According to r2SCAN+rVV10, K3AlP2 (P-1) has a band gap pressure coefficient of 43.5 meV/GPa, a calculated derivative of the band gap with respect to ln V of -0.95 eV, a calculated slope of the minimum direct gap vs. ln(V/V0) of -0.95 eV and a bulk modulus (K) of 21.9 GPa.
At the r2SCAN+U level, Ba2MgMo4O22Se4 (P1) shows a band gap pressure coefficient of 8.8 meV/GPa, a calculated derivative of the band gap with respect to ln V of -0.38 eV, a calculated slope of the minimum direct gap vs. ln(V/V0) of -0.27 eV, a log-log slope of magnetic moment versus volume of 0.05 and a bulk modulus (K) of 42.8 GPa.
According to r2SCAN+rVV10, Cd2CaSb2 (P-3m1) has a band gap pressure coefficient of 49.0 meV/GPa, a calculated derivative of the band gap with respect to ln V of -2.28 eV, a calculated slope of the minimum direct gap vs. ln(V/V0) of -2.54 eV and a bulk modulus (K) of 46.5 GPa.
At the r2SCAN+rVV10 level, C9H16B9NO (P-1) shows a band gap pressure coefficient of -21.1 meV/GPa, a calculated derivative of the band gap with respect to ln V of 0.23 eV, a calculated slope of the minimum direct gap vs. ln(V/V0) of 0.15 eV and a bulk modulus (K) of 10.9 GPa.
According to r2SCAN, Nb2Ti3La2Ba4O18 (R-3m) has a band gap pressure coefficient of 15.4 meV/GPa, a calculated derivative of the band gap with respect to ln V of -2.22 eV, a calculated slope of the minimum direct gap vs. ln(V/V0) of -2.22 eV and a bulk modulus (K) of 144 GPa.
According to r2SCAN, InCuY2S4 (Cmcm) has a band gap pressure coefficient of -79.7 meV/GPa, a calculated derivative of the band gap with respect to ln V of 4.57 eV, a calculated slope of the minimum direct gap vs. ln(V/V0) of 4.08 eV and a bulk modulus (K) of 57.3 GPa.
At the r2SCAN+rVV10 level, Ta2Ba3S8 (R-3m) shows a band gap pressure coefficient of -26.3 meV/GPa, a calculated derivative of the band gap with respect to ln V of 1.10 eV, a calculated slope of the minimum direct gap vs. ln(V/V0) of 1.46 eV and a bulk modulus (K) of 41.9 GPa.
According to r2SCAN, Pr2SbO5F (P21/c) (remark: 4f levels left out) has a band gap pressure coefficient of 51.6 meV/GPa, a calculated derivative of the band gap with respect to ln V of -7.91 eV, a calculated slope of the minimum direct gap vs. ln(V/V0) of -7.31 eV and a bulk modulus (K) of 153 GPa.
According to r2SCAN, Nb2CuLaO7Br (P4/mmm) has a band gap pressure coefficient of -1.0 meV/GPa, a calculated derivative of the band gap with respect to ln V of 0.16 eV, a calculated slope of the minimum direct gap vs. ln(V/V0) of -0.88 eV, a log-log slope of magnetic moment versus volume of 0.47 and a bulk modulus (K) of 154 GPa.
At the r2SCAN level, Ga2Zn3Se6 (R3) shows a band gap pressure coefficient of 48.9 meV/GPa, a calculated derivative of the band gap with respect to ln V of -2.25 eV, a calculated slope of the minimum direct gap vs. ln(V/V0) of -2.29 eV and a bulk modulus (K) of 46.0 GPa.
At the r2SCAN+U level, SnFeZnF6 (C2) shows a band gap pressure coefficient of -17.2 meV/GPa, a calculated derivative of the band gap with respect to ln V of 0.98 eV, a calculated slope of the minimum direct gap vs. ln(V/V0) of 0.39 eV, a log-log slope of magnetic moment versus volume of 0.00 and a bulk modulus (K) of 57.1 GPa.
According to r2SCAN+rVV10, AuCsTe3 (C2/c) has a band gap pressure coefficient of -158 meV/GPa, a calculated derivative of the band gap with respect to ln V of 2.75 eV and a bulk modulus (K) of 17.4 GPa.
At the r2SCAN+U level, Ca2NbVO6 (P-1) shows a band gap pressure coefficient of -14.9 meV/GPa, a calculated derivative of the band gap with respect to ln V of 2.62 eV, a calculated slope of the minimum direct gap vs. ln(V/V0) of 2.26 eV, a log-log slope of magnetic moment versus volume of 0.33 and a bulk modulus (K) of 176 GPa.
According to r2SCAN, GaMnNd3S7 (P63) (remark: 4f levels left out; 4f moments left out) has a band gap pressure coefficient of -3.8 meV/GPa, a calculated derivative of the band gap with respect to ln V of 0.23 eV, a calculated slope of the minimum direct gap vs. ln(V/V0) of 0.31 eV, a log-log slope of magnetic moment versus volume of 0.16 and a bulk modulus (K) of 60.6 GPa.
According to r2SCAN+U, NiSeO2 (P1) has a band gap pressure coefficient of -51.1 meV/GPa, a calculated derivative of the band gap with respect to ln V of 1.95 eV, a calculated slope of the minimum direct gap vs. ln(V/V0) of 1.39 eV, a log-log slope of magnetic moment versus volume of 0.08 and a bulk modulus (K) of 38.2 GPa.
At the r2SCAN level, Ca6Cu3N5 (P42mc) shows a band gap pressure coefficient of 7.6 meV/GPa, a calculated derivative of the band gap with respect to ln V of -0.61 eV, a calculated slope of the minimum direct gap vs. ln(V/V0) of -1.91 eV and a bulk modulus (K) of 80.0 GPa.
At the r2SCAN+rVV10 level, CrGeSe3 (R-3) shows a band gap pressure coefficient of -45.1 meV/GPa, a calculated derivative of the band gap with respect to ln V of 1.35 eV, a calculated slope of the minimum direct gap vs. ln(V/V0) of 0.84 eV, a log-log slope of magnetic moment versus volume of 0.19 and a bulk modulus (K) of 29.9 GPa.
According to r2SCAN, BiSrBa3O6 (R-3) has a band gap pressure coefficient of -3.5 meV/GPa, a calculated derivative of the band gap with respect to ln V of 0.27 eV, a calculated slope of the minimum direct gap vs. ln(V/V0) of -0.09 eV and a bulk modulus (K) of 77.6 GPa.
At the r2SCAN level, NaBiW2O8 (I-4) shows a band gap pressure coefficient of -37.2 meV/GPa, a calculated derivative of the band gap with respect to ln V of 2.95 eV and a bulk modulus (K) of 79.3 GPa.
According to r2SCAN+U, MnSr2O4 (I4/mmm) has a band gap pressure coefficient of 32.6 meV/GPa, a calculated derivative of the band gap with respect to ln V of -4.49 eV, a calculated slope of the minimum direct gap vs. ln(V/V0) of -4.49 eV, a log-log slope of magnetic moment versus volume of 0.42 and a bulk modulus (K) of 138 GPa. In experiments on it, the bulk modulus is 129 GPa (layered perovskite, quoted from earlier high-pressure experiment).
At the r2SCAN+U level, Mg2TiO5B (Pbam) shows a band gap pressure coefficient of -14.7 meV/GPa, a calculated derivative of the band gap with respect to ln V of 2.42 eV, a calculated slope of the minimum direct gap vs. ln(V/V0) of 2.39 eV, a log-log slope of magnetic moment versus volume of 0.16 and a bulk modulus (K) of 165 GPa.
According to r2SCAN+U, Mn6Sr12O23 (P-1) has a band gap pressure coefficient of 21.8 meV/GPa, a calculated derivative of the band gap with respect to ln V of -2.74 eV, a log-log slope of magnetic moment versus volume of 0.35 and a bulk modulus (K) of 126 GPa.
According to r2SCAN, BaAl4O7 (Pnma) has a band gap pressure coefficient of 74.5 meV/GPa, a calculated derivative of the band gap with respect to ln V of -2.88 eV, a calculated slope of the minimum direct gap vs. ln(V/V0) of -5.29 eV and a bulk modulus (K) of 38.7 GPa.
At the r2SCAN+rVV10 level, NH4SmHP3O10 (P-1) (remark: 4f levels left out) shows a band gap pressure coefficient of 72.5 meV/GPa, a calculated derivative of the band gap with respect to ln V of -3.17 eV and a bulk modulus (K) of 43.7 GPa.